{"compound": "tetragonal Ni1 Rh2 S4", "space_group": "I41/amd, #141", "method": "PBEsol+DMFT", "largest screened d-shell local moment in the paramagnetic phase [Bohr magnetons]": 0.170, "instantaneous d-shell moment (maximum over sites) [Bohr magnetons]": 1.204}
{"compound": "Rb2CuTaSe4", "space_group": "Fddd", "method": "PET-OMat-S+D3(BJ) (machine-learned potential)", "average volume per atom [Å³/atom]": 29.8, "measured": "volume 31.01 Å³/atom (diffraction)"}
{"compound": "monoclinic Cd6 S5 Te1", "space_group": "C2, #5", "system": "(1 0 0) surface plane, 6.3 Å thick layer", "method": "DFT (PBEsol)", "electron affinity [eV]": 4.08}
{"compound": "Cs2SnHgBr6", "space_group": "R-3", "method": "SevenNet-0 (machine-learned potential)", "remark": "without LO-TO splitting", "ω_max(Γ) [1/cm]": 113}
{"compound": "monoclinic Hf1 O2", "space_group": "C2/m, #12", "system": "(1 0 0) surface plane, 5.2 Å thick layer", "method": "DFT (r2SCAN)", "average distance from each atom to its closest neighbor [Å]": 1.970, "film thickness measured between the outermost atomic centers [Å]": 4.358, "separation of the closest pair of atoms [Å]": 1.931}
{"compound": "trigonal C1 Ga4 N3 Ti8", "space_group": "P-3m1, #164", "system": "Al_Ga (site 1 of 2), doped with 25% aluminum", "method": "DFT (r2SCAN)", "cell length a [Å]": 3.016, "c-axis length [Å]": 26.71, "average distance from the dopant site to its 12 nearest neighbors [Å]": 2.920, "ΔV/V (per-atom volumes) [%]": 0.309}
{"compound": "tetragonal Ge1 Hf1 Y1", "space_group": "P4/nmm, #129", "method": "DFT (r2SCAN)", "cell length a [Å]": 4.175, "c-axis length [Å]": 7.852}
{"compound": "Mg2AgGeTe4", "space_group": "I-42m", "system": "neutral Ag vacancy, 32-atom cell", "method": "DFT (r2SCAN)", "average outward displacement of the defect's nearest neighbors [Å]": -0.143, "largest displacement of a host atom [Å]": 0.236}